DFT results

LDA run on CaGe3S4 (Pm) (remark: doubtful: this method may have relaxed the cell to another structure than the given one) finished: E_f = -0.8 eV per atom
LDA run on dibarium nitride (R-3m) finished: atomic volume = 31 Å3/atom; vs lab value: volume = 35.03 Å³/atom (293 K, diffraction)
r²SCAN+SOC run on Au2SnBi (P-6m2), (11-20) surface, 8.9 Å film (remark: doubtful: it includes the strain energy of another functional's geometry) finished: surface energy = 0.6 J/m^2
PBEsol run on GdRu2B2 (Fddd) finished: net magnetic moment μ = 1.4 Bohr magnetons per atom